{"compound": "L12 Ni3Sn", "space_group": "#221", "system": "+3% (001) biaxial strain", "method": "DFT-r2SCAN", "density [g/cm³]": 9.504, "mean distance to the nearest neighbour [Å]": 2.606, "shortest distance from Ni to its first shell of neighbours [Å]": 2.606, "longest distance from Ni to its first shell of neighbours [Å]": 2.686, "strain normal to the (001) plane [%]": -3.233}
{"compound": "tetragonal Ir2PtNi", "space_group": "#119", "method": "DFT-r2SCAN", "density [g/cm³]": 19.49, "mean distance to the nearest neighbour [Å]": 2.678, "lattice constant a [Å]": 3.787, "lattice constant c [Å]": 7.583, "mean distance from the Pt site to its 12 nearest neighbours [Å]": 2.679}
{"compound": "tetragonal LaAgSb2", "space_group": "#129", "method": "DFT-r2SCAN", "density [g/cm³]": 7.567, "mean distance to the nearest neighbour [Å]": 3.040, "lattice constant a [Å]": 4.403, "lattice constant c [Å]": 11.10, "mean distance from the Ag site to its 4 nearest neighbours [Å]": 2.880, "experiment": "a = 4.39, c = 10.84 Å (tetragonal high-temperature phase)"}
{"compound": "tetragonal HfNb2Au", "space_group": "#123", "method": "DFT-r2SCAN", "density [g/cm³]": 12.43, "mean distance to the nearest neighbour [Å]": 2.891, "lattice constant a [Å]": 2.891, "lattice constant c [Å]": 8.971, "mean distance from the Nb site to its 12 nearest neighbours [Å]": 2.987}
{"compound": "rhombohedral KIO3", "space_group": "R3m", "method": "DFT-HSE06", "density [g/cm³]": 3.866, "mean distance to the nearest neighbour [Å]": 2.026, "lattice constant a [Å]": 6.276, "mean distance from the K site to its 12 nearest neighbours [Å]": 3.246, "experiment": "KIO3 (monoclinic): density 3.93 g/cm³ (305 K)"}
{"compound": "trigonal NaMgAuF6", "space_group": "#149", "method": "DFT-r2SCAN", "density [g/cm³]": 4.963, "mean distance to the nearest neighbour [Å]": 2.044, "lattice constant a [Å]": 5.443, "mean distance from the Au site to its 6 nearest neighbours [Å]": 2.129}
{"compound": "Ti4Si3Pd", "space_group": "P4/mmm", "method": "DFT-r2SCAN", "density [g/cm³]": 5.462, "mean distance to the nearest neighbour [Å]": 2.690, "lattice constant a [Å]": 5.408, "lattice constant c [Å]": 3.973, "mean distance from the Pd site to its 12 nearest neighbours [Å]": 2.749}
{"compound": "monoclinic CuCdAlTe3", "space_group": "#8", "method": "DFT-r2SCAN", "density [g/cm³]": 5.438, "mean distance to the nearest neighbour [Å]": 2.626, "lattice constant a [Å]": 14.52, "lattice constant b [Å]": 4.366, "lattice constant c [Å]": 6.241, "β of the conventional cell [°]": 115.3}
{"compound": "monoclinic CuPtAg4", "space_group": "#12", "method": "DFT-r2SCAN", "density [g/cm³]": 11.95, "mean distance to the nearest neighbour [Å]": 2.794, "lattice constant a [Å]": 4.913, "lattice constant b [Å]": 8.531, "lattice constant c [Å]": 4.881, "β of the conventional cell [°]": 110.4}
{"compound": "hexagonal NbNi2", "space_group": "#191", "method": "DFT-r2SCAN", "density [g/cm³]": 9.065, "mean distance to the nearest neighbour [Å]": 2.459, "lattice constant a [Å]": 4.129, "lattice constant c [Å]": 2.609, "mean distance from the Nb site to its 14 nearest neighbours [Å]": 2.702}
{"compound": "Sn9Si", "space_group": "R3m", "method": "DFT-r2SCAN", "density [g/cm³]": 5.402, "mean distance to the nearest neighbour [Å]": 2.767, "lattice constant a [Å]": 4.569, "lattice constant c [Å]": 55.93, "mean distance from the Sn site to its 4 nearest neighbours [Å]": 2.809}
{"compound": "monoclinic LiCuGa2SeS3", "space_group": "#8", "method": "DFT-HSE06", "density [g/cm³]": 3.991, "mean distance to the nearest neighbour [Å]": 2.328, "lattice constant a [Å]": 7.484, "lattice constant b [Å]": 7.576, "lattice constant c [Å]": 6.749, "β of the conventional cell [°]": 123.1}